Simulation summary

[HSEsol+SOC] Fr2ZnF4 (space group I4/mmm) (remark: without LO-TO splitting): highest zone-center phonon = 407 cm⁻¹
[PET-OMat-S (machine-learned potential)] HgZn3Se3Te (space group P3m1): elastic constant C44 = 17.72 GPa, Poisson's ratio (Hill average) = 0.319, longitudinal speed of sound in a polycrystal = 3.485 km/s, transverse speed of sound in a polycrystal = 1.795 km/s, elastic Debye temperature = 200.3 K
[HSE06] tetragonal BaCoPtP2 (space group I-4m2, no. 119), at the lattice parameters of BaCoNiP2: calculated band gap = 0.00 eV
[r²SCAN] CsH2I (space group Pmmn): lattice constant a = 5.501 Å, lattice constant b = 5.695 Å, lattice constant c = 8.097 Å, density = 3.428 g/cm³, mean distance to the nearest neighbour = 1.979 Å
[rigid-ion Morse (force field)] ZrSnO4 (space group Cmmm): volume = 12.4 Å³ per atom
[PBEsol] CaF2 (space group Fm-3m), +3% biaxial strain in the (110) plane, other dimensions held: energy relative to the unstrained cell = 13.63 meV/atom, mean in-plane stress, positive in tension = 5.094 GPa
[r²SCAN] tetragonal AlInN2 (space group P-4m2, no. 115), uniaxial [100] strain of +2%: lowest optical phonon at the zone centre (negative if imaginary) = 212.3 cm⁻¹, mean electronic relative permittivity = 5.707, long-wavelength refractive index (mean over directions) = 2.389
[MACE-MPA-0 (machine-learned potential)] orthorhombic CoSi (space group Pnma, no. 62) (remark: without LO-TO splitting): highest zone-center phonon = 377 cm⁻¹; vs measured: CoSi (B20 cubic, P213): highest zone-centre phonon = 423.4 cm⁻¹ (single crystal, 40 K, inelastic neutron scattering)
[TM] orthorhombic RbCN (space group Pmmn, no. 59): calculated band gap = 5.18 eV
[PET-OMat-S (machine-learned potential)] trigonal CsKLiInCl6 (space group P3m1, no. 156): volume = 29.9 Å³ per atom
[r²SCAN] tetragonal Cu5InF8 (space group I-4, no. 82): volume = 12.3 Å³ per atom
[PET-OMat-S (machine-learned potential)] Hf2N2S (space group Immm): volume = 16.7 Å³ per atom